Computed values

1. Ta₄GeSi₇ [Pmm2, No. 25]: GGA-PBEsol electrical resistivity at 300 K 10 μΩ-cm
2. CuBa₄ [Pm3̄m, No. 221], on the lattice of Ba4Pt: HSE06 lowest ω_opt(Γ) (< 0 if imaginary) 40.29 cm^-1
3. AlNiCo₂ [P4/mmm, No. 123], at 6 GPa: EAM (force field) (remark: doubtful: it relaxed to a cell whose proportions differ from the given one's by over 8%) lowest ω_opt(Γ) (< 0 if imaginary) 194.8 cm^-1
4. AuAgSe₂ [C2/m, No. 12], on the lattice of AgAuS2: r²SCAN (remark: without LO-TO splitting) highest phonon wavenumber at q = 0 (without LO–TO splitting) 230 cm^-1
5. chalcopyrite-type LiPN₂: GGA-PBEsol (remark: without LO-TO splitting) highest phonon wavenumber at q = 0 (without LO–TO splitting) 1038 cm^-1
6. GaInSc₂N₄ [Amm2, No. 38], -2.4% uniaxial strain along [100]: rev-vdW-DF2 calculated bandgap energy 1.4 eV
7. ilmenite-type MgGeO₃ [R3̄, No. 148]: HSE06 calculated bandgap energy 6.0 eV [experiment: MgGeO3 (Pbca): optical gap = 5.68 eV (polycrystal, 295 K, diffuse reflectance)]
8. L12 Mn₃Ge [Pm3̄m, No. 221], +2% biaxial strain in the (001) plane, other dimensions held: r²SCAN (remark: without LO-TO splitting) highest phonon wavenumber at q = 0 (without LO–TO splitting) 249 cm^-1
9. Al₄BAs₃Sb₂ [R3m, No. 160]: PET-OMat-S (machine-learned potential) volume per atom 24 Å3/atom
10. Ag₃Sc₂Ba [P4/mmm, No. 123], on the lattice of BaY2Ag3: HSE06 calculated bandgap energy 0.0 eV
11. InGaAl4P2As4 [Cm], +1% biaxial strain in the (100) plane: r2SCAN+D3(BJ)-ATM calculated minimum vertical band gap 1.931 eV
12. BiNiLa [F4̄3m, No. 216], +1.2% shear strain between [001] and [110]: r²SCAN (remark: without LO-TO splitting) highest phonon wavenumber at q = 0 (without LO–TO splitting) 139 cm^-1